{"compound": "ordered Hf0.4Zr0.6S2", "system": "Se_{S} defect (site 2 of 5) in a sheet, substituted fraction x = 1/20", "method": "LDA", "VBM depth below vacuum [eV]": 6.55}
{"compound": "TiNbO4", "space_group": "Cmmm", "system": "(100) surface, 13.2 Å film", "method": "SevenNet-l3i5 (machine-learned potential)", "surface energy per unit area [J m-2]": 0.61}
{"compound": "Mg7ZnO8", "space_group": "Cmmm", "system": "neutral Mg vacancy (site 1 of 3), 32-atom cell, from the pure elements", "method": "LDA", "formation energy [eV]": 8.54}
{"compound": "alpha-iron", "lab value": "ordered moment = 2.2 μB (for Fe, neutron scattering)", "method": "PBEsol", "N(E) within ~0.2 eV of E_F [states/eV per atom]": 0.946, "average electron speed at the Fermi level [10⁵ m/s]": 4.142, "spin polarization near E_F [%]": 45.08, "largest atomic spin magnetic moment [Bohr magnetons]": 2.111}
{"compound": "CsMgBr3", "space_group": "R-3m", "method": "PBEsol+D3(BJ)", "electron band mass [m₀]": 0.37}
{"compound": "ordered MoS1.5Se0.5", "space_group": "P3m1", "system": "S_{Mo}^× defect (next to 6 S), 24-atom simulation cell, with respect to the elemental phases", "method": "LDA", "remark": "doubtful: it includes the strain energy of another functional's geometry", "formation energy [eV]": 6.13}
{"compound": "CdI2-type hafnium disulphide", "method": "PBE0@PBE", "calculated smallest valence-to-conduction band gap at the same k-point [eV]": 3.458}
{"compound": "Al6C3N2", "space_group": "R-3m", "system": "Cl_{N} defect, substituted fraction x = 1/6", "method": "PBE", "remark": "doubtful", "energy of substitution [eV]": 3.87}